Simulation summary

DFT (r2SCAN) run on PtPdHfSc (space group F-43m, #216) finished: ħω_p (intraband, unscreened) = 5.73 eV, lowest plasmon energy ħω_pl = 12.53 eV, plasmonic FOM (−Re ε/Im ε) at 633 nm = 0.88, solar-weighted absorptance of an optically thick sample = 37 %, T_vis of a 10 nm film = 55 %, average interband ε₂ between 800 and 2500 nm = 24
DFT (r2SCAN) run on C14 Laves phase Os2Er finished: ħω_p (intraband, unscreened) = 4.06 eV, unscreened plasma energy (minimum over polarisation directions) = 3.63 eV, lowest plasmon energy ħω_pl = 8.87 eV, plasmonic FOM (−Re ε/Im ε) at 633 nm = 0.05, solar-weighted absorptance of an optically thick sample = 37 %, T_vis of a 10 nm film = 15 %
DFT (r2SCAN) run on Al16Pd9Sr2 (space group Immm, #71) finished: ħω_p (intraband, unscreened) = 4.37 eV, unscreened plasma energy (minimum over polarisation directions) = 2.46 eV, lowest plasmon energy ħω_pl = 15.59 eV, plasmonic FOM (−Re ε/Im ε) at 633 nm = 0.70, solar-weighted absorptance of an optically thick sample = 35 %, T_vis of a 10 nm film = 35 %
DFT (r2SCAN) run on cubic ReO3 (space group Pm-3m) finished: ħω_p (intraband, unscreened) = 5.88 eV, lowest plasmon energy ħω_pl = 2.32 eV, transparency window width above the plasmon energy = 0.68 eV, plasmonic FOM (−Re ε/Im ε) at 633 nm = 6.4, solar-weighted absorptance of an optically thick sample = 29 %, T_vis of a 10 nm film = 95 % [experimental value: plasma energy 5.5 eV]
DFT (r2SCAN) run on PtRhP (space group F-43m, #216) finished: ħω_p (intraband, unscreened) = 4.90 eV, lowest plasmon energy ħω_pl = 12.96 eV, solar-weighted absorptance of an optically thick sample = 46 %, T_vis of a 10 nm film = 25 %, average interband ε₂ between 800 and 2500 nm = 23
DFT (r2SCAN) run on Cr2Ni9Rh (space group P4/mmm) finished: ħω_p (intraband, unscreened) = 3.98 eV, unscreened plasma energy (minimum over polarisation directions) = 3.25 eV, plasmonic FOM (−Re ε/Im ε) at 633 nm = 0.38, solar-weighted absorptance of an optically thick sample = 31 %, T_vis of a 10 nm film = 18 %, bandwidth of hyperbolic dispersion = 0.00 eV
DFT (r2SCAN) run on Ga4AuRh5 (space group P4/mmm, #123) finished: ħω_p (intraband, unscreened) = 4.28 eV, unscreened plasma energy (minimum over polarisation directions) = 3.57 eV, lowest plasmon energy ħω_pl = 18.40 eV, solar-weighted absorptance of an optically thick sample = 44 %, T_vis of a 10 nm film = 24 %, bandwidth of hyperbolic dispersion = 0.00 eV
DFT (r2SCAN) run on Sc4RuCu2 (space group R-3m) finished: ħω_p (intraband, unscreened) = 3.48 eV, lowest plasmon energy ħω_pl = 12.93 eV, solar-weighted absorptance of an optically thick sample = 46 %, T_vis of a 10 nm film = 31 %, bandwidth of hyperbolic dispersion = 0.00 eV, average interband ε₂ between 800 and 2500 nm = 34
r²SCAN+rVV10 run on BaPd2Sb2 (space group P21/m) finished: ħω_p (intraband, unscreened) = 4.00 eV, unscreened plasma energy (minimum over polarisation directions) = 1.88 eV, lowest plasmon energy ħω_pl = 12.06 eV, plasmonic FOM (−Re ε/Im ε) at 633 nm = 0.54, solar-weighted absorptance of an optically thick sample = 42 %, T_vis of a 10 nm film = 55 %
DFT (r2SCAN) run on SnNb4C2Se (space group P-6m2, #187) finished: ħω_p (intraband, unscreened) = 4.79 eV, unscreened plasma energy (minimum over polarisation directions) = 3.40 eV, lowest plasmon energy ħω_pl = 20.72 eV, plasmonic FOM (−Re ε/Im ε) at 633 nm = 0.26, solar-weighted absorptance of an optically thick sample = 40 %, T_vis of a 10 nm film = 27 %
DFT (r2SCAN) run on Hf3Se4 (space group P63/m, #176) finished: ħω_p (intraband, unscreened) = 2.03 eV, unscreened plasma energy (minimum over polarisation directions) = 1.72 eV, lowest plasmon energy ħω_pl = 19.76 eV, solar-weighted absorptance of an optically thick sample = 56 %, T_vis of a 10 nm film = 60 %, bandwidth of hyperbolic dispersion = 0.00 eV
DFT (r2SCAN) run on Ga4Pd8La (space group I4/mmm, #139) finished: ħω_p (intraband, unscreened) = 4.37 eV, unscreened plasma energy (minimum over polarisation directions) = 4.15 eV, plasmonic FOM (−Re ε/Im ε) at 633 nm = 0.27, solar-weighted absorptance of an optically thick sample = 37 %, T_vis of a 10 nm film = 26 %, bandwidth of hyperbolic dispersion = 0.00 eV
DFT (r2SCAN) run on AlHf6N (space group R-3, #148) finished: ħω_p (intraband, unscreened) = 2.80 eV, unscreened plasma energy (minimum over polarisation directions) = 2.54 eV, lowest plasmon energy ħω_pl = 16.16 eV, solar-weighted absorptance of an optically thick sample = 45 %, T_vis of a 10 nm film = 25 %, bandwidth of hyperbolic dispersion = 0.00 eV
DFT (r2SCAN) run on Hf4ScN5 (space group R-3m, #166) finished: ħω_p (intraband, unscreened) = 7.51 eV, unscreened plasma energy (minimum over polarisation directions) = 6.57 eV, lowest plasmon energy ħω_pl = 3.12 eV, transparency window width above the plasmon energy = 0.21 eV, plasmonic FOM (−Re ε/Im ε) at 633 nm = 9.1, solar-weighted absorptance of an optically thick sample = 12 %
DFT (r2SCAN) run on InGa2Ge2 (space group I4/mmm) finished: ħω_p (intraband, unscreened) = 5.98 eV, unscreened plasma energy (minimum over polarisation directions) = 4.50 eV, lowest plasmon energy ħω_pl = 13.76 eV, plasmonic FOM (−Re ε/Im ε) at 633 nm = 0.16, solar-weighted absorptance of an optically thick sample = 30 %, T_vis of a 10 nm film = 9 %
DFT (r2SCAN) run on BiAu6Pd5 (space group Immm, #71) finished: ħω_p (intraband, unscreened) = 3.89 eV, plasmonic FOM (−Re ε/Im ε) at 633 nm = 0.55, solar-weighted absorptance of an optically thick sample = 33 %, T_vis of a 10 nm film = 28 %, bandwidth of hyperbolic dispersion = 0.00 eV, average interband ε₂ between 800 and 2500 nm = 58
DFT (r2SCAN) run on FeNiRh (space group Imm2) finished: ħω_p (intraband, unscreened) = 5.28 eV, unscreened plasma energy (minimum over polarisation directions) = 5.18 eV, plasmonic FOM (−Re ε/Im ε) at 633 nm = 0.21, solar-weighted absorptance of an optically thick sample = 36 %, T_vis of a 10 nm film = 16 %, bandwidth of hyperbolic dispersion = 0.00 eV
DFT (r2SCAN) run on In3Cu2NiZrSc2 (space group Amm2, #38) finished: ħω_p (intraband, unscreened) = 2.71 eV, unscreened plasma energy (minimum over polarisation directions) = 1.21 eV, lowest plasmon energy ħω_pl = 13.44 eV, plasmonic FOM (−Re ε/Im ε) at 633 nm = 0.01, solar-weighted absorptance of an optically thick sample = 45 %, T_vis of a 10 nm film = 24 %
DFT (r2SCAN) run on LaY2MgCo (space group P4/mmm) finished: ħω_p (intraband, unscreened) = 3.52 eV, unscreened plasma energy (minimum over polarisation directions) = 3.41 eV, lowest plasmon energy ħω_pl = 10.93 eV, plasmonic FOM (−Re ε/Im ε) at 633 nm = 0.38, solar-weighted absorptance of an optically thick sample = 38 %, T_vis of a 10 nm film = 31 %
DFT (r2SCAN) run on MnV2 (space group I4/mmm, #139) finished: ħω_p (intraband, unscreened) = 5.07 eV, unscreened plasma energy (minimum over polarisation directions) = 3.98 eV, lowest plasmon energy ħω_pl = 10.47 eV, solar-weighted absorptance of an optically thick sample = 38 %, T_vis of a 10 nm film = 12 %, bandwidth of hyperbolic dispersion = 0.00 eV
DFT (r2SCAN) run on Sn2PdMg (space group P21/m, #11) finished: ħω_p (intraband, unscreened) = 5.36 eV, unscreened plasma energy (minimum over polarisation directions) = 4.38 eV, lowest plasmon energy ħω_pl = 13.47 eV, plasmonic FOM (−Re ε/Im ε) at 633 nm = 0.35, solar-weighted absorptance of an optically thick sample = 33 %, T_vis of a 10 nm film = 19 %
DFT (r2SCAN) run on GaFeV4C2 (space group P-6m2, #187) finished: ħω_p (intraband, unscreened) = 2.69 eV, unscreened plasma energy (minimum over polarisation directions) = 1.64 eV, lowest plasmon energy ħω_pl = 13.33 eV, plasmonic FOM (−Re ε/Im ε) at 633 nm = 0.00, solar-weighted absorptance of an optically thick sample = 43 %, T_vis of a 10 nm film = 22 %
DFT (r2SCAN) run on CuAu3Zn2 (space group Cmmm) finished: ħω_p (intraband, unscreened) = 8.79 eV, unscreened plasma energy (minimum over polarisation directions) = 8.65 eV, plasmonic FOM (−Re ε/Im ε) at 633 nm = 4.6, solar-weighted absorptance of an optically thick sample = 17 %, T_vis of a 10 nm film = 50 %, bandwidth of hyperbolic dispersion = 0.00 eV
DFT (r2SCAN) run on Ag2BrF2 (space group Immm, #71) finished: ħω_p (intraband, unscreened) = 2.78 eV, unscreened plasma energy (minimum over polarisation directions) = 0.55 eV, lowest plasmon energy ħω_pl = 2.81 eV, threshold photon energy ħω_ib for interband absorption = 0.48 eV, transparency window width above the plasmon energy = 0.80 eV, plasmonic FOM (−Re ε/Im ε) at 633 nm = 1.7
DFT (r2SCAN) run on Hf2N (space group I41/amd, #141) finished: ħω_p (intraband, unscreened) = 3.67 eV, unscreened plasma energy (minimum over polarisation directions) = 3.46 eV, lowest plasmon energy ħω_pl = 8.93 eV, plasmonic FOM (−Re ε/Im ε) at 633 nm = 0.10, solar-weighted absorptance of an optically thick sample = 45 %, T_vis of a 10 nm film = 27 %
r²SCAN+rVV10 run on TlMgRb2Sb2 (space group Ibam, #72) finished: ħω_p (intraband, unscreened) = 2.15 eV, unscreened plasma energy (minimum over polarisation directions) = 0.10 eV, lowest plasmon energy ħω_pl = 10.19 eV, threshold photon energy ħω_ib for interband absorption = 0.74 eV, solar-weighted absorptance of an optically thick sample = 67 %, T_vis of a 10 nm film = 41 %
DFT (r2SCAN) run on Pd3LaSi (space group Imma, #74) finished: ħω_p (intraband, unscreened) = 3.21 eV, unscreened plasma energy (minimum over polarisation directions) = 2.74 eV, lowest plasmon energy ħω_pl = 11.10 eV, plasmonic FOM (−Re ε/Im ε) at 633 nm = 0.01, solar-weighted absorptance of an optically thick sample = 43 %, T_vis of a 10 nm film = 26 %
DFT (r2SCAN) run on Cu3PtCa4 (space group Pmm2, #25) finished: ħω_p (intraband, unscreened) = 4.07 eV, unscreened plasma energy (minimum over polarisation directions) = 2.83 eV, lowest plasmon energy ħω_pl = 7.34 eV, plasmonic FOM (−Re ε/Im ε) at 633 nm = 0.43, solar-weighted absorptance of an optically thick sample = 40 %, T_vis of a 10 nm film = 39 %
DFT (r2SCAN) run on Zn2Pd2CaBa (space group P-3m1, #164) finished: ħω_p (intraband, unscreened) = 4.19 eV, unscreened plasma energy (minimum over polarisation directions) = 1.94 eV, lowest plasmon energy ħω_pl = 6.65 eV, plasmonic FOM (−Re ε/Im ε) at 633 nm = 0.51, solar-weighted absorptance of an optically thick sample = 39 %, T_vis of a 10 nm film = 36 %
DFT (r2SCAN) run on In2ZnIr2RhY3 (space group Amm2, #38) finished: ħω_p (intraband, unscreened) = 3.16 eV, unscreened plasma energy (minimum over polarisation directions) = 2.80 eV, lowest plasmon energy ħω_pl = 13.45 eV, plasmonic FOM (−Re ε/Im ε) at 633 nm = 0.11, solar-weighted absorptance of an optically thick sample = 40 %, T_vis of a 10 nm film = 27 %
DFT (r2SCAN) run on Y6MgRu5 (space group Immm) finished: ħω_p (intraband, unscreened) = 4.14 eV, unscreened plasma energy (minimum over polarisation directions) = 3.87 eV, lowest plasmon energy ħω_pl = 11.29 eV, plasmonic FOM (−Re ε/Im ε) at 633 nm = 0.26, solar-weighted absorptance of an optically thick sample = 42 %, T_vis of a 10 nm film = 35 %
DFT (r2SCAN) run on RhCu2Zn4 (space group Cmmm) finished: ħω_p (intraband, unscreened) = 5.53 eV, unscreened plasma energy (minimum over polarisation directions) = 5.16 eV, lowest plasmon energy ħω_pl = 13.72 eV, plasmonic FOM (−Re ε/Im ε) at 633 nm = 0.82, solar-weighted absorptance of an optically thick sample = 29 %, T_vis of a 10 nm film = 28 %